First-principles data

formula & symmetry & functional & average volume per atom [Å³/atom] & measured \\
\hline
C11H10O4 & P-1 & r2SCAN+rVV10 & 9.1 & - \\
CsO2Rb3 & Pn-3m, No. 224 & r2SCAN+rVV10 & 26.3 & - \\
Cl6InNpPb & P-31c, No. 163 & r2SCAN+U & 34.7 & - \\
AsClF3Rb & P-1, No. 2 & r²SCAN & 20.6 & - \\
CoTe2V & Cmce, No. 64 & r2SCAN+rVV10 & 22.3 & - \\
C11H12Cl3NO3 & P-1, No. 2 & r2SCAN+rVV10 & 11.0 & - \\
Br12Cs4Mn3Tl & Im-3m, No. 229 & r2SCAN+U+rVV10 & 32.8 & - \\
YHf2Cu6 & P6/mmm & r²SCAN & 15.7 & - \\
NbPd9Ti2 & P4/mmm, No. 123 & r²SCAN & 15.0 & - \\
Al4Fe3Pd & P2/m, No. 10 & r²SCAN & 13.0 & - \\
AgGeY & F-43m, No. 216 & r²SCAN & 22.7 & - \\
C18H36La2O18S6 & P-1, No. 2 & r2SCAN+rVV10 & 9.8 & - \\
Cl8Ga2SrU & P2/m, No. 10 & r2SCAN+rVV10 & 30.8 & - \\
Cs4F10Zn3 & Cmce, No. 64 & r²SCAN & 18.3 & volume = 18.35 Å³/atom (293 K, diffraction) \\
BPd4Pt2Y2 & I4/mmm, No. 139 & r²SCAN & 16.2 & - \\
Am2K3O6Sr & C2/m, No. 12 & r²SCAN & 17.3 & - \\